{"formula": "gray As", "sg": "R-3m", "case": "-2% uniaxial strain along [1-100]", "xc": "r2SCAN+D3(BJ)", "remark": "without LO-TO splitting", "highest phonon wavenumber at q = 0 (without LO–TO splitting) [1/cm]": 266, "lab value": "unstrained As (R-3m): highest zone-centre phonon = 257 cm⁻¹ (A1g mode, crystalline arsenic, Raman)"}
{"formula": "wurtzite ZnS", "sg": "P6_3mc, No. 186", "case": "+1.5% biaxial strain in the (11-20) plane", "xc": "DFT-PBEsol", "remark": "without LO-TO splitting", "highest phonon wavenumber at q = 0 (without LO–TO splitting) [1/cm]": 327, "lab value": "unstrained ZnS (F-43m): highest zone-centre phonon = 278 cm⁻¹ (at 16 K, by Raman scattering)"}
{"formula": "ordered Cd0.2Zn0.8Se0.8Te0.2", "sg": "R3m, No. 160", "xc": "PET-OMat-S (machine-learned potential)", "remark": "without LO-TO splitting", "highest phonon wavenumber at q = 0 (without LO–TO splitting) [1/cm]": 220}
{"formula": "intermetallic Cu7Cd", "sg": "Fm-3m, No. 225", "xc": "DFT-PBEsol", "remark": "without LO-TO splitting", "highest phonon wavenumber at q = 0 (without LO–TO splitting) [1/cm]": 266}
{"formula": "strontium osmium fluoride (SrOsF6)", "sg": "R-3m, No. 166", "xc": "DFT-r2SCAN", "remark": "without LO-TO splitting", "highest phonon wavenumber at q = 0 (without LO–TO splitting) [1/cm]": 648}
{"formula": "intermetallic La2LuNi9", "sg": "R-3m, No. 166", "xc": "SevenNet-0 (machine-learned potential)", "remark": "without LO-TO splitting", "highest phonon wavenumber at q = 0 (without LO–TO splitting) [1/cm]": 290}
{"formula": "sodium calcium thallium silicide (NaCaTlSi)", "sg": "F-43m, No. 216", "xc": "DFT-PBEsol", "remark": "without LO-TO splitting", "highest phonon wavenumber at q = 0 (without LO–TO splitting) [1/cm]": 185}
{"formula": "Ca3Cu3As2Sb", "sg": "P-62m, No. 189", "xc": "DFT-PBEsol", "remark": "without LO-TO splitting", "highest phonon wavenumber at q = 0 (without LO–TO splitting) [1/cm]": 275}
{"formula": "Cs2KSnOF5", "sg": "I4mm", "xc": "SevenNet-l3i5+D3(BJ) (machine-learned potential)", "remark": "without LO-TO splitting", "highest phonon wavenumber at q = 0 (without LO–TO splitting) [1/cm]": 690}
{"formula": "Mn2GeBr6", "sg": "P-31m, No. 162", "xc": "rev-vdW-DF2", "remark": "without LO-TO splitting", "highest phonon wavenumber at q = 0 (without LO–TO splitting) [1/cm]": 199}
{"formula": "BaAlGeH", "sg": "P3m1, No. 156", "case": "+0.5% uniaxial strain along [0001]", "xc": "DFT-PBEsol", "remark": "without LO-TO splitting", "highest phonon wavenumber at q = 0 (without LO–TO splitting) [1/cm]": 1245, "lab value": "unstrained BaAlGeH (P3m1): highest zone-centre phonon = 1250 cm⁻¹ (powder, infrared and inelastic neutron scattering)"}
{"formula": "zirconium iridium silicide (Zr2IrSi2)", "sg": "Immm, No. 71", "xc": "PET-OMat-S (machine-learned potential)", "remark": "without LO-TO splitting", "highest phonon wavenumber at q = 0 (without LO–TO splitting) [1/cm]": 443}
{"formula": "C12H10Br2CdN2O4", "sg": "P-1", "xc": "MACE-MPA-0+D3(BJ) (machine-learned potential)", "remark": "doubtful: it relaxed to a cell whose proportions differ from the given one's by over 8%; without LO-TO splitting", "highest phonon wavenumber at q = 0 (without LO–TO splitting) [1/cm]": 3153}
{"formula": "Ca2NiO3F", "sg": "P4/nmm", "xc": "PET-OMat-S (machine-learned potential)", "remark": "without LO-TO splitting", "highest phonon wavenumber at q = 0 (without LO–TO splitting) [1/cm]": 635}
{"formula": "Sc5YN6", "sg": "P4/mmm", "xc": "PET-OMat-S+D3(BJ) (machine-learned potential)", "remark": "without LO-TO splitting", "highest phonon wavenumber at q = 0 (without LO–TO splitting) [1/cm]": 637}
{"formula": "thallium lithium iridium chloride (TlLiIrCl6)", "sg": "P312, No. 149", "xc": "MACE-MPA-0 (machine-learned potential)", "remark": "doubtful: it relaxed to a cell whose proportions differ from the given one's by over 8%; without LO-TO splitting", "highest phonon wavenumber at q = 0 (without LO–TO splitting) [1/cm]": 317}
{"formula": "CaF2-type NiSi2", "case": "+1.5% biaxial strain in the (001) plane, other dimensions held", "xc": "WC", "remark": "without LO-TO splitting", "highest phonon wavenumber at q = 0 (without LO–TO splitting) [1/cm]": 325}
{"formula": "V3CdN2", "sg": "P63/mmc", "xc": "SevenNet-0 (machine-learned potential)", "remark": "without LO-TO splitting", "highest phonon wavenumber at q = 0 (without LO–TO splitting) [1/cm]": 498}
{"formula": "copper gallium antimonide (Cu6GaSb)", "sg": "Pmm2, No. 25", "xc": "DFT-PBEsol", "remark": "without LO-TO splitting", "highest phonon wavenumber at q = 0 (without LO–TO splitting) [1/cm]": 232}
{"formula": "LaCo2P", "sg": "Cmmm", "xc": "MACE-MPA-0 (machine-learned potential)", "remark": "without LO-TO splitting", "highest phonon wavenumber at q = 0 (without LO–TO splitting) [1/cm]": 343}
{"formula": "tantalum niobium vanadium nitride (TaNb2VN4)", "sg": "Pmm2, No. 25", "xc": "WC", "remark": "without LO-TO splitting", "highest phonon wavenumber at q = 0 (without LO–TO splitting) [1/cm]": 656}
{"formula": "strontium copper cadmium antimonide (SrCu2CdSb2)", "sg": "P-3m1, No. 164", "xc": "DFT-PBEsol", "remark": "without LO-TO splitting", "highest phonon wavenumber at q = 0 (without LO–TO splitting) [1/cm]": 163}
{"formula": "CrP2", "sg": "P-6m2", "xc": "DFT-PBEsol", "remark": "without LO-TO splitting", "highest phonon wavenumber at q = 0 (without LO–TO splitting) [1/cm]": 539}
{"formula": "MnPt6Zn", "sg": "P4/mmm", "xc": "SevenNet-0 (machine-learned potential)", "remark": "without LO-TO splitting", "highest phonon wavenumber at q = 0 (without LO–TO splitting) [1/cm]": 169}